LiTlCdSe3 (Cm, #8) by r²SCAN+rVV10 → average Bader volume of Li 3.7 Å^3, average Bader volume of Tl 26.4 Å^3, average Bader volume of Cd 22.3 Å^3, average Bader volume of Se 37.0 Å^3
YSeS (P2_1/c, #14) by r²SCAN → bulk/shear modulus ratio 1.80, vl 5.14 km s⁻¹, sound velocity vT (shear mode) 2.90 km s⁻¹, vm 3.23 km s⁻¹, Debye characteristic temperature 345 K, κ_min 0.78 W/(m K)
Rb2Sn(PO4)2 (P-3, #147) by r²SCAN → stiffness coefficient c11 87.1 GPa, stiffness coefficient c12 15.3 GPa, stiffness coefficient c13 32.6 GPa, stiffness coefficient c33 91.4 GPa, stiffness coefficient c44 14.7 GPa, stiffness coefficient c14 3.4 GPa
Au8AlSn2 (C2/m, #12) by r²SCAN → EFG Vzz (Al) -1.57 ×10²¹ V/m², (Vxx − Vyy)/Vzz at the Al site 0.79, abs(CQ) for Al 5.57 MHz, highest pure quadrupole resonance frequency of aluminum 1.52 MHz, EFG Vzz (Sn) 7.84 ×10²¹ V/m², (Vxx − Vyy)/Vzz at the Sn site 0.22
Na3MnCl6 (P2_1/c, #14) by r²SCAN+U → Mn magnetic moment 3.80 μB
tetragonal thorium diarsenide by r²SCAN → average Bader volume of Th 21.4 Å^3, average Bader volume of As 25.6 Å^3
Y2MnRh3Ge4 (P-4m2, #115) by r²SCAN → d(log moment)/d(log volume) 0.70, B 130 GPa
LaCo2Al2B (P4/mmm, #123) by r²SCAN → first-neighbor distance r(Co–B) 2.00 angstrom, first-neighbor distance r(Co–Al) 2.43 angstrom, first-neighbor distance r(La–B) 2.87 angstrom
FrLiF2 (C2/c) by HSE06 → calculated minimum direct energy gap 7.67 eV, calculated band gap including spin-orbit coupling 7.36 eV, calculated minimum direct band gap with spin-orbit coupling 7.36 eV
Cs2TeOF4 (Cmcm, #63) by r²SCAN → average Bader volume of Cs 35.2 Å^3, average Bader volume of Te 19.1 Å^3, average Bader volume of O 18.6 Å^3, average Bader volume of F 16.8 Å^3
NiIn2SnTe (P4/mmm, #123) by r²SCAN+rVV10 → interband ε2 at 3 eV 21, interband ε2 at 5 eV 4.9
CuBi2 (C2/m) by r²SCAN+rVV10 → Cu 3d orbital occupancy per atom 9.7, centre of gravity of the occupied Cu 3d states with respect to the Fermi energy -3.51 eV, Bi 6s orbital occupancy per atom 1.9, centre of gravity of the occupied Bi 6s states with respect to the Fermi energy -10.98 eV, Bi 6p orbital occupancy per atom 3.2, centre of gravity of the occupied Bi 6p states with respect to the Fermi energy -3.12 eV
Ta2CuP (P2_1/m, #11) by r²SCAN → formation energy per atom -0.5 eV per atom
CoNb2(P2O7)3 (P21/c) by r²SCAN+U → volume 13 Å3/atom [experiment: volume 13.07 Å³/atom (diffraction)]
YCu2Sn2 (C2/m, #12) by r²SCAN → ε′(633 nm) 2.9, absorptive part ε2 of the complex permittivity for 633 nm light 24
ScZnAl2 (P4/mmm, #123) by r²SCAN → first-neighbor distance r(Sc–Al) 2.87 angstrom, first-neighbor distance r(Zn–Al) 2.87 angstrom